DFT results

The (001) surface of SiO2 in P21/c (4.1 Å film) was studied in PBEsol, where its E_vac − E_CBM equals 2.78 eV. In the lab, SiO2 (amorphous) shows an electron affinity of 0.9 eV (300 K, approximate).
Within HSE06, ordered InSe₀.₅S₀.₅ in Pmn2₁ is found to have a calculated band gap of 2.14 eV.
Within HSE06, the neutral V_Ta defect in TaFeAs in Pnma (24-atom cell) is found to have a density of electronic states g(E) within roughly 0.4 eV on either side of the Fermi level of 0.391 states/eV per atom.
Within vdW-DF-cx, L11 PtCu in R-3m is found to have a density of electronic states g(E) within roughly 0.4 eV on either side of the Fermi level of 0.545 states/eV per atom.
Within SOGGA, the Zn_Cu defect in CuHg₂GaTe₄ in I4̄ (1 in 5) (remark: doubtful) is found to have a ΔE_sub of -0.15 eV.
The neutral Mg_Pd defect in MgPtPdAg in Pmmm (32-atom cell, from the pure elements) was studied in MACE-MPA-0 (machine-learned potential), where its formation energy equals -0.32 eV.
Within WC, a (001)-oriented surface of Zr₂PdSe₆ in C2/m (10.1 Å film) is found to have a work function φ of 6.04 eV.
Fr3KCl4 in Cmmm was studied in PBEsol, where its Debye temperature from elastic constants equals 119.8 K.
Ag₃GeS₄ in Pmn2₁ was studied in HSE06, where its calculated band gap equals 0.00 eV.
The (110) surface of LiAlO2 in I41/amd (6.9 Å film) was studied in PBEsol, where its surface formation energy equals 2.12 J m⁻².
Within PBE0@PBE, a sheet of Ge2SSe in Pmc21 (3 layers) (remark: doubtful) is found to have an E_vac − E_VBM of 4.95 eV. When Ge2SSe (alloy, Pnma) is measured, the ionisation energy is 5.6 eV (XPS).
HPbOI in Pnma was studied in HSE06, where its length of lattice vector a equals 7.928 Å, its unit-cell edge length b equals 4.239 Å and its lattice constant c equals 10.65 Å. Measurements on it find a = 7.824, b = 4.211, c = 10.472 Å (diffraction, on the paper's own axes).
Within optB88-vdW, a (110)-oriented surface of HfZr₂Cu in P4/mmm (11.1 Å film) is found to have a work function φ of 4.02 eV.
A neutral Fe vacancy in Sc5Fe2Cu in Fmmm (32-atom cell) was studied in r2SCAN, where its maximum change in position of a host atom equals 1.018 Å.
Within r2SCAN, a neutral Cd vacancy in Pb2CdS3 in Immm (30-atom cell, from the pure elements) is found to have a formation energy of 2.44 eV.
The Mg_Sn defect in cubic barium metastannate (1 in 8) was studied in r2SCAN, where its net magnetic moment of the simulation cell (spin only) equals 2 μB and its maximum site-projected spin moment equals 0.185 μB.
Within mTASK, YCuP in I4₁md is found to have a density of electronic states g(E) within roughly 0.2 eV on either side of the Fermi level of 0.334 states/eV per atom.
Within HSE06, the neutral Oᵢ defect in Li₂TiN₂ in P3̄m1 (45-atom cell, from the pure elements) (remark: doubtful: it includes the strain energy of another functional's geometry) is found to have a formation energy of 2.58 eV.
Ta substituting for Mo (8-fold site) in Mo6Cr7 in R-3m (1 in 24) was studied in rMS-RPBEl, where its density of electronic states g(E) within roughly 0.4 eV on either side of the Fermi level equals 1.067 states/eV per atom.
Ta₄AlB₁₀ in P6/mmm was studied in HSEsol+SOC, where its density of electronic states g(E) within roughly 0.4 eV on either side of the Fermi level equals 0.210 states/eV per atom.
Al₂Se₂S in P1 was studied in HSE06, where its E_f equals -1.05 eV/atom.
Within LDA, a (001)-oriented surface of orthorhombic calcium titanium trioxide in Pnma (8.0 Å film) (remark: doubtful: it includes the strain energy of another functional's geometry) is found to have a surface formation energy of 1.40 J m⁻².
Zr3NiCu2Al3 in P-62m was studied in PBEsol (remark: without LO-TO splitting), where its highest Γ-point phonon frequency equals 355 cm⁻¹.
Within r2SCAN, the (11-20) surface of MnFe2Ni in P3m1 (6.1 Å film) is found to have a net magnetic moment μ of 2.65 μB per atom.
ordered RhNiAs₀.₅P₀.₅ in P4mm was studied in r2SCAN, where its density of electronic states g(E) within roughly 0.4 eV on either side of the Fermi level equals 0.207 states/eV per atom.
Within OFR2, rock-salt ZrN in Fm-3m is found to have an average volume per atom of 11.9 Å³ per atom. When ZrN (Fm-3m) is measured, the volume is 11.99 Å³/atom (diffraction).
Within r2SCAN+SOC, the (10-11) surface of SrO in P63/mmc (11.9 Å film) is found to have an E_vac − E_VBM of 4.58 eV.
Within HISS, the (100) surface of Ba2HfSe4 in I4/mmm (5.1 Å film) (remark: doubtful: it includes the strain energy of another functional's geometry) is found to have a surface formation energy of 0.31 J m⁻².
Within PET-OMat-S (machine-learned potential), GaAlBi2 in I-42d is found to have an E_f of 0.08 eV/atom.
Mo substituting for Bi (site 2 of 2) in BiTaO4 in P-1 (1 in 4) was studied in PBEsol, where its net magnetic moment of the simulation cell (spin only) equals 3 μB.
The neutral Pdᵢ defect in SrPd₂InSi in P4/nmm (30-atom cell, from the pure elements) was studied in rev-vdW-DF2 (remark: doubtful: it includes the strain energy of another functional's geometry), where its formation energy equals 1.02 eV.
Within PET-OMat-S (machine-learned potential), a (110)-oriented surface of lead hexafluorozirconate in Cmme (12.5 Å film) is found to have a surface formation energy of 0.27 J m⁻².